Calculations on AuCu3-type LaSn3 with rev-vdW-DF2 (remark: doubtful: the k-mesh, or the interpolation on it, may be too coarse) yield a N(E) within ~0.2 eV of EF of 0.632 states/eV per atom and a mean Fermi speed of 5.785 10⁵ m/s.

With GFN1-xTB (tight binding), we obtain for GeSi2N4 in Imma, no. 74 ((001) biaxial strain, ε = +0.8%) a calculated band gap of 1.26 eV.

Calculations on Ba2TiVO6 in P4/mmm, no. 123 with SevenNet-0 (machine-learned potential) yield an average volume per atom of 13.0 Å³/atom.

Calculations on KCdSb in P4/nmm, no. 129 with r2SCAN+SOC yield an average volume per atom of 32.2 Å³/atom.

With PET-OMAD-S (machine-learned potential), we obtain for K2AuAlI6 in P4/mmm, no. 123 (at a pressure of 4 GPa) an average volume per atom of 32.6 Å³/atom.

Calculations on HfPtSe4 in P2/m (at 8 GPa) with PBE+D3(BJ) yield a largest Pt–ligand distance in the first coordination shell of 2.616 angstrom and a change in cell volume of -13.20 %.

Calculations on MgGe2WO5 in P3m1, no. 156 with rVV10 yield a calculated band gap of 0.00 eV.

With HSE06@PBE, we obtain for KAu3S2 in C2/m, no. 12 a calculated band gap of 2.04 eV.

Calculations on a 2D sheet of GeSe (uniaxial Δa/a0 = +6% at fixed transverse dimensions, with a the shortest lattice vector) with LDA yield a CBM depth below vacuum of 4.03 eV.

With LDA, we obtain for cubic perovskite CsCdF3 a frequency of the lowest Γ-point optical mode (negative values denote imaginary frequencies) of 82.93 cm^-1 and a mean high-frequency relative permittivity of 2.780.

Calculations on Hf2TiVO8 in Cm, no. 8 ((100) biaxial strain, ε = +1%) with GGA-PBEsol yield an average volume per atom of 13.1 Å³/atom.

Calculations on SiWO4 in Cmmm, no. 65 with GGA-PBEsol (remark: without LO-TO splitting) yield a maximum zone-center phonon frequency (no LO-TO splitting) of 887 cm^-1.

Calculations on R8 Si with GGA-PBE yield a lattice parameter a of 9.442 angstrom, a unit-cell edge length c of 5.662 angstrom, a density of 2.561 g/cm^3, an average nearest-neighbour interatomic distance of 2.367 angstrom, a shortest Si–neighbor distance in the first coordination shell of 2.363 angstrom and a largest Si–ligand distance in the first coordination shell of 2.424 angstrom. Experiment gives Si (Fd-3m) a density of 2329 kg/m³ (293 K).

Calculations on wurtzite HgSe in P6_3mc, no. 186 (lattice parameters set to CdSe values) with r²SCAN (remark: without LO-TO splitting) yield a maximum zone-center phonon frequency (no LO-TO splitting) of 183 cm^-1. In experiments on unstrained HgSe (F-43m), the highest zone-centre phonon is 133 cm⁻¹ (90 K, Raman scattering).

Calculations on TiTaMo4 in P2/m, no. 10 with r²SCAN yield a N(E) within ~0.2 eV of EF of 0.779 states/eV per atom.

With GGA-PBEsol, we obtain for Al3NP2 in P3m1, no. 156 an average volume per atom of 16.8 Å³/atom.

Calculations on ZnSiN2 in P3m1, no. 156 (+3.6% biaxial strain parallel to (0001), zero out-of-plane strain) with PET-OMAD-S (machine-learned potential) (remark: without LO-TO splitting) yield a maximum zone-center phonon frequency (no LO-TO splitting) of 966 cm^-1.

With optB88-vdW, we obtain for MgZn2O3 in Cc (-4.5% uniaxial strain along [001]) a mh* (harmonic average over directions) of 0.804 m0.

With PET-OMat-S (machine-learned potential), we obtain for TbIrSi2 in Immm (-1% uniaxial strain along [100]) an average volume per atom of 17.9 Å³/atom.

Calculations on KLiSnN2 in P-4m2, no. 115 ((100) biaxial strain, ε = +0.5%) with HSE06@PBE yield a calculated smallest valence-to-conduction band gap at the same k-point of 1.666 eV.

With PBE+D3(BJ), we obtain for AlB5N6 in P-6m2 an average volume per atom of 9.8 Å³/atom.

With LDA, we obtain for Nb2CAs MAX phase in P63/mmc (+1.5% biaxial strain in the (0001) plane) a calculated band gap of 0.00 eV. Experiment gives unstrained Nb2CAs (P63/mmc) a band gap of 0 eV (a metal, no gap).

With GGA-PBEsol, we obtain for NaH2As3O9 in P-1, no. 2 ((001) biaxial strain, ε = -0.5%) an electron effective mass m* of 0.50 m0.

Calculations on Ti3CrN4 in Pm-3m, no. 221 with GGA-PBE yield a calculated band gap of 0.00 eV.

Calculations on a sheet of ZrSn2PtSe8 (+1.5% biaxial strain in its plane) with GGA-PBE yield a VBM depth below vacuum of 5.92 eV.

Calculations on As2Se5 in Fdd2, no. 43 with PET-OMAD-S (machine-learned potential) yield a Hill shear modulus of 6.08 GPa, a VRH Young's modulus of 13.63 GPa, a VRH Poisson's ratio of 0.120, a vL (polycrystal) of 1.778 km s⁻¹, a transverse elastic wave velocity in the polycrystal of 1.168 km s⁻¹ and a Debye temperature from elastic constants of 124.0 K.

Calculations on BaZnPF in P4/nmm, no. 129 with GGA-PBE yield an average volume per atom of 20.7 Å³/atom. Experimentally, it has a volume of 20.42 Å³/atom (293 K, diffraction).

Calculations on HfZr2N3 in Cm, no. 8 with GGA-PBEsol yield an average volume per atom of 11.7 Å³/atom.

Calculations on RuNi6Al in P4/mmm, no. 123 (+0.8% [110] uniaxial strain) with GGA-PBE yield an average lateral strain of -0.301 %.

With PBE+U, we obtain for a sheet of CuNiO4 (+1% biaxial strain in its plane) a N(E) within ~0.2 eV of EF of 0.325 states/eV per atom, a spin polarisation of the electronic states near the Fermi level of 87.26 % and a highest spin moment of any atom of 0.478 μB.

Calculations on SnGe3 in P-4m2, no. 115 (chemically ordered, Pmm2) with PET-OMat-S (machine-learned potential) yield a total energy with respect to the P-4m2-ordered phase of -0.149 meV/atom.

With Stillinger-Weber (force field), we obtain for Hg6S2Se3Te in P3m1, no. 156 ((0001) biaxial strain, ε = -1%) an average volume per atom of 27.6 Å³/atom.